DFT results

crystal; space group; system; functional; remark; result; experiment
Zr3PtS8; P-3m1; -; vdW-DF2; -; hole mass (harmonic mean over directions) 1.321 m_e; -
D019 WCo3; P63/mmc; +2.4% biaxial strain in the (0001) plane, other dimensions held; HSEsol; -; magnetic moment 0.63 μB/atom; -
Fe2Co7Pt3; Cm; -2% biaxial strain in the (001) plane; EAM (force field); -; "energy relative to the unstrained cell 9.906 meV/atom; mean in-plane stress, positive in tension -6.959 GPa"; -
Cu3Ag; Pmmn; on the lattice of Cu3In; DFT (r2SCAN); -; "mean distance to the nearest neighbour 2.600 Å; mean distance from the Ag site to its 12 nearest neighbours 2.718 Å"; -
Ag4PbBi; F-43m; -; DFT (r2SCAN); -; calculated band gap 0.00 eV; -
4H hexagonal Ag; -; -1% uniaxial strain along [0001]; MACE-MPA-0 (machine-learned potential); -; volume 17.9 Å³/atom; unstrained Ag (P63/mmc): volume = 18.04 Å³/atom (diffraction)
RhCo2Ir9; P4/mmm; -; MACE-MPA-0 (machine-learned potential); -; volume 13.9 Å³/atom; -
Sc2GaSb; Cmcm; -3.6% uniaxial strain along [001]; HSEsol; -; volume 21.8 Å³/atom; -
Hf3Mo4N7; C2/m; on the lattice of Hf3V4N7; DFT (PBEsol); -; density of states within about 0.4 eV of the Fermi level 0.423 states/eV per atom; -
Fe2Pd3Ni3; Pm; +1.5% biaxial strain in the (001) plane, other dimensions held; AM05; -; magnetic moment 1.06 μB/atom; -
URhIn; P-62m; +1.5% biaxial strain in the (0001) plane; MS0; -; "density of states within about 0.2 eV of the Fermi level 1.440 states/eV per atom; spin polarisation near the Fermi level 44.24 %; largest spin moment on one atom 1.874 μB"; -
B2PSb; P3m1; -; AM05; doubtful: it includes the strain energy of another functional's geometry; formation energy 0.12 eV/atom; -